According to DFT (PBEsol), MgMo2Pt3 (P4/mmm) has a heat of formation of -0.45 eV/atom.
At the BEEF-vdW level, BaO<sub>8</sub>SnV<sub>2</sub> (P-3m1) shows a heat of formation of -2.45 eV/atom.
At the PET-OMAD-S (machine-learned potential) level, Pd5Al (P4/mmm) shows a heat of formation of -0.40 eV/atom.
According to DFT-LDA, BKN<sub>2</sub>Na<sub>2</sub> (I4/mmm) has a heat of formation of -0.86 eV/atom.
At the vdW-DF-C09 level, Br<sub>2</sub>S<sub>2</sub>Zr (C2/m) shows a heat of formation of -1.60 eV/atom.
According to DFT (r2SCAN), AlMg<sub>3</sub>Pd<sub>4</sub> (I4/mmm) has a heat of formation of -0.78 eV/atom.
At the DFT (r2SCAN) level, AsC<sub>2</sub>Hf<sub>4</sub>Sb (P-6m2) shows a heat of formation of -1.00 eV/atom.
At the optB88-vdW level, La3Y2LuSb3Bi3 (Cm) (remark: doubtful: it includes the strain energy of another functional's geometry) shows a heat of formation of -1.10 eV/atom.
At the DFT (PBEsol) level, MgN<sub>4</sub>NiTh<sub>2</sub> (Pmm2) shows a heat of formation of -0.99 eV/atom.
At the LAK level, C<sub>5</sub>Si<sub>4</sub>Zr (I-4) (remark: doubtful: it includes the strain energy of another functional's geometry) shows a heat of formation of -0.16 eV/atom.
At the hybrid DFT (HSE06) level, InPd<sub>2</sub> (R3m) shows a heat of formation of -0.41 eV/atom. Experimentally, InPd2 (Pnma) has a formation enthalpy of -181.2 kJ/mol (powder, 320 K, liquid-tin solution calorimetry).
At the DFT (PBEsol) level, Cl<sub>4</sub>PbTl<sub>2</sub> (C2/m) shows a heat of formation of -1.05 eV/atom.
According to DFT-LDA, BaCoP<sub>2</sub>Pt (I-4m2) has a heat of formation of -0.85 eV/atom.
At the DFT (PBEsol) level, MgAu2Sn (Fm-3m) shows a heat of formation of -0.33 eV/atom.
At the DFT-LDA level, CaSeSnTe (Pmm2) (remark: doubtful: it includes the strain energy of another functional's geometry) shows a heat of formation of -1.11 eV/atom.
According to SCAN, Sc6Al2BO (Fm-3m) has a heat of formation of -1.05 eV/atom.